DFT (PBE) predicts that CsSbF6 (R-3m, rhombohedral) has a total magnetic moment per atom of 0.00 μ_B/atom.
DFT (PBE) predicts that NaFe2Ge2 (I4/mmm, tetragonal) has a density of 5.77 g/cm³, an energy relative to the most stable decomposition products of 115 meV per atom, a cohesive energy per atom of 3.70 eV per atom and a DOS at EF of 0.54 per eV per atom.
DFT (PBEsol) gives LiBC3 (Cmmm) a density of 2.08 g/cm³ and a DOS at EF of 0.04 per eV per atom.
r2SCAN meta-GGA predicts that CaAg (Cmcm, orthorhombic) has a formation energy of -0.31 eV per atom. Measurements on CaAg (Cmcm) find a formation enthalpy of -56 kJ/mol (by solution calorimetry).